Simulation summary

1. Sc2ZnAl3 [#166]: r2SCAN DOS near E_F (about ±0.2 eV) 0.672 states/eV per atom, ħω_p (directional average) 4.488 eV, c-axis Drude plasma frequency 4.723 eV, (ρλ)_avg over directions 11.78 10⁻¹⁶ Ω m², ρλ perpendicular to the c-axis 13.11 10⁻¹⁶ Ω m², ρ_0λ along c 9.791 10⁻¹⁶ Ω m²
2. Zr4InSnN2 [#187]: PBEsol atomic volume 16.9 A^3/atom
3. Ag2HgSnS4 [#121]: r²SCAN+SOC atomic volume 24.6 A^3/atom
4. YAlF6 [Fm-3m]: r2SCAN lowest optical phonon frequency at Γ (imaginary shown as negative) -25.42 cm-1
5. RuAu [P-3m1]: PET-OMAD-S (machine-learned potential) atomic volume 15.2 A^3/atom
6. ordered Zn0.5Cd0.5S0.25Se0.5Te0.25 [#8]: HSE06 mean Zn–neighbor distance (4 nearest neighbors) 2.481 Å, mean Cd–neighbor distance (4 nearest neighbors) 2.692 Å
7. Tl3In2Cl2Br3 [#8], ε_biax = +2.4% in the (001) plane, all other strains zero: PBEsol lowest optical phonon frequency at Γ (imaginary shown as negative) 22.70 cm-1
8. PbGe2Si3N8 [#166]: HSE06 computed band gap E_g 1.97 eV
9. wurtzite cadmium(II) telluride [#186], ε_biax = +1.5% in the (11-20) plane: PBEsol energy relative to the unstrained structure 2.968 meV atom⁻¹, mean biaxial stress (tension positive) 0.940 GPa
10. FeAu5 [#65]: HSE06 atomic volume 17.1 A^3/atom
11. Ge8SiC [#44]: r2SCAN lowest optical phonon frequency at Γ (imaginary shown as negative) 66.58 cm-1
12. PbCd2ZnSe4 [#6]: r2SCAN computed band gap E_g 1.06 eV
13. WCo2Ga [#123]: r2SCAN computed band gap E_g 0.00 eV
14. ordered Sn0.25Ge0.125Si0.625 [#156], ε_biax = +0.8% in the (0001) plane: TPSS atomic volume 24.6 A^3/atom
15. AgGaSTe [I212121]: optB88-vdW atomic volume 26.2 A^3/atom
16. GaAlS3 [Cc]: r2SCAN lattice parameter a 11.27 Å, b lattice parameter 6.469 Å, lattice constant c 7.033 Å, mass per unit volume 2.925 g/cm³, average nearest-neighbor distance 2.230 Å, angle β between the conventional lattice vectors a and c 121.3 deg
17. InAl2AsPSb [#5]: N12 (remark: doubtful) direction-averaged optical dielectric constant 11.08, direction-averaged n(0) 3.328
18. V2Ru2Pt3Au [#69]: r2SCAN (remark: doubtful) mass per unit volume 15.48 g/cm³, average nearest-neighbor distance 2.704 Å, lattice parameter a 7.612 Å, b lattice parameter 7.683 Å, lattice constant c 7.967 Å, mean Pt–neighbor distance (12 nearest neighbors) 2.742 Å
19. Pd8Te [#139], uniaxial strain ε = -2% along [001]: PBEsol lowest optical phonon frequency at Γ (imaginary shown as negative) 84.57 cm-1
20. YScCuAg [#99], at the lattice parameters of YScAuAg: r2SCAN DOS near E_F (about ±0.2 eV) 0.654 states/eV per atom, average electron speed at the Fermi level 4.498 10⁵ m/s, ħω_p (directional average) 4.240 eV, ω_p (basal plane) 4.571 eV, c-axis Drude plasma frequency 3.486 eV, (ρλ)_avg over directions 13.46 10⁻¹⁶ Ω m²
21. coloradoite (mercuric telluride), uniaxial strain ε = +2% along [111]: PBEsol+D3 (remark: without LO-TO splitting) highest optical phonon frequency at Γ 116 cm-1; vs measured: HgTe (zinc blende, F-43m): highest zone-centre phonon = 116 cm⁻¹ (film, 1.5 K, resonant Raman scattering)
22. rocksalt titanium monocarbide [#225]: r2SCAN atomic volume 10.2 A^3/atom; vs measured: volume = 10.13 Å³/atom (diffraction)
23. KNbSe2 [#194], at the lattice parameters of KNbS2: r2SCAN average nearest-neighbor distance 2.685 Å, mean bond length between the Se site and its 3 nearest neighbours 2.574 Å
24. Ag2AlBO4 [I-4]: WC atomic volume 10.9 A^3/atom
25. ordered In0.25Ga0.75As0.5Sb0.5 [#160], ε_biax = +3% in the (11-20) plane: HSE06 atomic volume 28.6 A^3/atom
26. Ba2Bi2O2Se3 [C2/m]: r2SCAN heat of formation -1.71 eV per atom
27. ScAl2Si2 [#164]: PET-OMAD-S (machine-learned potential) Hill-averaged shear modulus G_H 41.76 GPa, E_Hill 107.4 GPa, C11 131.2 GPa, C12 65.60 GPa, C13 55.89 GPa, C33 137.2 GPa
28. ordered Cd0.5Mg0.5S0.75Se0.25 [#160]: PBEsol hole effective mass (harmonic mean over directions) 0.425 m_0, Hill-averaged shear modulus G_H 16.96 GPa, E_Hill 46.25 GPa, C11 85.42 GPa, C12 45.15 GPa
29. sodium bismuth tetrafluoride [#141], at the lattice parameters of AgBiF4: HSE12s computed band gap E_g 6.19 eV
30. Y4Ag3AuTe2 [#44]: HSE06 computed band gap E_g 0.00 eV
31. ruthenium oxide [#136], uniaxial strain ε = +1.5% along [100]: HSE06 computed band gap E_g 0.00 eV; vs measured: unstrained RuO2 (rutile, P42/mnm): band gap = 0 eV (metallic, no gap)
32. CaO [P63/mmc]: WC computed minimum direct band gap 3.410 eV; vs measured: CaO (Fm-3m): smallest direct gap = 7.08 eV (assigned to Γ though others put the least direct gap at X, at an unstated temperature)